First-principles data

According to DFT (PBEsol), orthorhombic Cr2CoC (space group No. 62) has a density of states within about 0.4 eV of the Fermi energy of 0.936 states/eV per atom.

At the DFT-LDA level, In3As2P (space group Cmc21) (remark: doubtful: it includes the strain energy of another functional's geometry) shows an enthalpy of mixing ΔH_mix from the P63mc end members InP and InAs of 1.377 meV per atom.

At the r2SCAN meta-GGA level, the (010) surface of Sr4Ag (space group Fdd2) (11.3 Å film) shows a density of states within about 0.2 eV of the Fermi energy of 0.947 states/eV per atom.

According to HISS, a (010)-oriented monoclinic Ba2Cu2HfS5 surface (space group No. 12) (d_slab = 7.8 Å) (remark: doubtful: it includes the strain energy of another functional's geometry) has a specific surface energy of 0.51 J/m^2.

According to HSE06 hybrid DFT, B substituting for C (next to 4 Hf and 2 Zr) in Hf2Zr3C5 (space group C2/m) (1 in 15) has a density of states within about 0.4 eV of the Fermi energy of 0.140 states/eV per atom.

According to r2SCAN meta-GGA, a (100)-oriented tetragonal Ba2Au5Ga surface (space group No. 107) (d_slab = 13.0 Å) has a nearest-neighbor distance averaged over all atoms of 2.771 Å and a minimum atomic pair distance r_min of 2.507 Å.

At the HSE06 hybrid DFT level, orthorhombic Ti3Fe5RuGe3 (space group No. 44) shows a density ρ of 8.530 g/cc, a nearest-neighbor distance averaged over all atoms of 2.469 Å, a lattice parameter a of 4.082 Å, a length of lattice vector b of 12.24 Å, a c lattice constant of 5.779 Å and an average distance from Ge to its 14 nearest neighbors of 2.666 Å.

According to r2SCAN meta-GGA, orthorhombic ScCo2Mg (space group No. 63) (remark: doubtful: the cells may be in different spin or electronic states, so their differences needn't come from the stated change) has a formation energy per atom of 0.05 eV/atom.

At the HSE06 hybrid DFT level, zeta′-Au5Sn shows an average volume per atom of 18.4 Å^3/atom. Experimentally, Au5Sn (R32) has a volume of 17.88 Å³/atom (diffraction).

According to r2SCAN meta-GGA, Hf4InGaC2 (space group C2/m) has an average distance from Ga to its 12 nearest neighbors of 3.160 Å and an average distance from In to its 12 nearest neighbors of 3.171 Å.

According to r2SCAN meta-GGA, a (10-10)-oriented hexagonal Hf6ZnSn2 surface (space group No. 189) (d_slab = 19.8 Å) has a density of states within about 0.2 eV of the Fermi energy of 0.847 states/eV per atom.

According to HSE03, a (110)-oriented tetragonal PtNi4Cu4 surface (space group No. 139) (d_slab = 10.7 Å) has a WF of 4.76 eV.

According to HISS, a (100)-oriented tetragonal InAl4P5 surface (space group No. 82) (d_slab = 17.5 Å) has a conduction band minimum below the vacuum level of 4.07 eV.

According to r2SCAN+rVV10, Co on the Ca site (Co_Ca) in orthorhombic Ca2Al2O5 (space group No. 46) (sublattice concentration 1/8) has a computed largest spacing between adjacent energy levels near the Fermi level of 2.376 eV and a computed energy gap between occupied and unoccupied states of 2.376 eV.

At the HSE06 hybrid DFT level, a (001)-oriented cubic W4AlSe8 surface (space group No. 216) (d_slab = 5.1 Å) shows a computed energy gap of 0.00 eV.

At the HISS+SOC level, a (11-20)-oriented rhombohedral Pb3CdS2Se2 surface (space group No. 166) (d_slab = 4.2 Å) shows a computed energy gap of 2.58 eV.

According to HSE06 hybrid DFT, the (10-10) surface of Hf3PtCu2Zn3 (space group P-62m) (11.8 Å film) has a density of states within about 0.2 eV of the Fermi energy of 0.642 states/eV per atom.

According to r2SCAN meta-GGA, Zn on the In site (Zn_In) in trigonal LaCuIn (space group No. 157) (sublattice concentration 1/9) has a density of states within about 0.4 eV of the Fermi energy of 0.625 states/eV per atom.

According to N12-SX, Ca substituting for Mg in wolframite-type MgMoO4 (space group P2/c) (1 in 4) has a computed largest spacing between adjacent energy levels near the Fermi level of 4.222 eV and a computed energy gap between occupied and unoccupied states of 4.222 eV. Measurements on undoped MgMoO4 (C2/m) find a band gap of 4.97 eV (single crystal, optical absorption edge).

At the DFT (PBEsol) level, vanadium on the Sn site in cubic Ba2TiSnO6 (space group No. 225) (sublattice concentration 1/4) shows a lattice parameter a of 8.079 Å, a mean distance between the dopant and its 6 nearest neighbours of 1.990 Å and a relative change in mean atomic volume of -0.916 %.

According to r2SCAN meta-GGA, H on the F site (H_F) (4-fold site) in rhombohedral Na2ScAgF6 (space group No. 146) (sublattice concentration 1/24) has a substitution energy of 4.40 eV.

At the r2SCAN+rVV10 level, a sheet of NbCrS5 (space group P21/m) (2 layers) shows a net magnetization of 0.37 Bohr magnetons per atom.

At the r2SCAN+SOC level, CaRhSn2 (space group Cmcm) shows a density of states within about 0.2 eV of the Fermi energy of 0.380 states/eV per atom.

According to vdW-DF-cx, a neutral Ag-on-Mg antisite (Ag_Mg) (next to 6 Ag and 2 Mg) in rhombohedral Mg4Ag3 (space group No. 148) (supercell of 28 atoms) (remark: doubtful) has a density of states within about 0.4 eV of the Fermi energy of 0.309 states/eV per atom.